Computed values

crystal & space group & case & method & remark & volume [Å³ per atom] & experimental value \\
\hline
monoclinic Ti3NiSi4 & Pm & 2.5 GPa & PET-OMat-S (machine-learned potential) & - & 13.9 & - \\
cubic Sr2InVO6 & Fm-3m & - & PBEsol & - & 12.6 & - \\
triclinic MgP2Mo2O10 & P1 & - & PBE & - & 12.7 & - \\
PbZnSSe & Pmm2 & - & r2SCAN & - & 28.2 & - \\
WGeSi & I4mm & - & r2SCAN & - & 14.2 & - \\
Au4In3Sn & Pmm2 & -3% biaxial strain in the (010) plane & PET-OMat-S (machine-learned potential) & - & 21.6 & - \\
orthorhombic CdZnSnO4 & Pmma & (001)-plane biaxial strain: +0.8% & PBE & - & 13.5 & - \\
orthorhombic InCu3O2 & Cmme & - & PBEsol & - & 14.7 & - \\
rhombohedral Ag2FeNi3O8 & R-3m & - & MACE-MPA-0 (machine-learned potential) & - & 11.5 & - \\
monoclinic ordered GaSe0.625S0.375 & Cm & (100)-plane biaxial strain: -1.2% & SevenNet-l3i5+D3(BJ) (machine-learned potential) & - & 23.0 & - \\
trigonal CdHgZn2S4 & P3m1 & P3m1 configuration, 20% heteroatomic pairs & PBEsol & - & 22.0 & - \\
monoclinic ordered Sn0.375Si0.125Ge0.5 & Cm & (001)-plane biaxial strain: -0.5% & GFN1-xTB (tight binding) & - & 26.7 & - \\
ZrLi & Pm-3m & - & SCAN & - & 18.9 & - \\
C15 ScAl2 & - & 10 GPa & PBE & - & 16.5 & - \\
2H-GaP & - & (0001)-plane biaxial strain: +1% & GFN1-xTB (tight binding) & - & 22.9 & unstrained GaP (F-43m): volume = 20.24 Å³/atom (diffraction) \\
AlB7N8 & Imm2 & at 4 GPa & GFN1-xTB (tight binding) & - & 8.8 & - \\
Mg6CdZnO8 & P2/m & +1% biaxial strain in the (010) plane & PET-MAD-S 1.6 (machine-learned potential) & - & 10.0 & - \\
trigonal ordered Cd0.5Zn0.5Se & P3m1 & - & rSCAN & - & 25.7 & - \\
NaGaS2 & I-42d & - & PET-MAD-S 1.6 (machine-learned potential) & - & 22.8 & - \\
zinc-blende InAs & - & uniaxial [111] strain of +1.5% & PBE & - & 29.9 & unstrained InAs (F-43m): volume = 27.79 Å³/atom (diffraction) \\
rhombohedral MgGePBi & R3m & - & PBE & - & 26.3 & - \\
NbTiSi4 & F222 & at 2.5 GPa & PBE & - & 14.2 & - \\
trigonal Ru2IrNi & P3m1 & - & PET-OMat-S (machine-learned potential) & - & 13.4 & - \\
tetragonal RuNiSi4 & P4/mmm & - & AM05 & - & 13.8 & - \\
rhombohedral ordered Sc0.5Al0.5N & R-3m & - & PBE & - & 10.0 & - \\
tetragonal LaCeNiO4 & I4mm & - & PET-OMat-S (machine-learned potential) & doubtful: it relaxed to a cell whose proportions differ from the given one's by over 8% & 13.6 & - \\
alpha-cristobalite GeO2 & P41212 & - & LDA & - & 12.9 & GeO2 (P42/mnm): volume = 9.26 Å³/atom (diffraction) \\
tetragonal ordered Ta0.5Nb0.5Ru3 & P4/mmm & (001)-plane biaxial strain: +0.8% & PET-MAD-S 1.6 (machine-learned potential) & - & 14.6 & - \\
monoclinic Si7C & Cm & - & MACE-MPA-0 (machine-learned potential) & - & 17.7 & - \\
In2GaPAs2 & Cm & +0.5% uniaxial strain along [001] & PBEsol & - & 25.4 & - \\
hexagonal Ru2B3 & P6_3/mmc & (0001)-plane biaxial strain: +1% & LDA & - & 9.3 & unstrained Ru2B3 (P63/mmc): volume = 9.36 Å³/atom (diffraction) \\
orthorhombic Al3PAsSb & Imm2 & - & PBEsol & - & 24.0 & - \\